Computed values

Measurements on LiBr (Fm-3m) find a volume of 20.81 Å³/atom (diffraction).
Task: estimate the LDA result for rock-salt LiBr [Fm-3m].
Answer: average volume per atom 18.7 Å^3/atom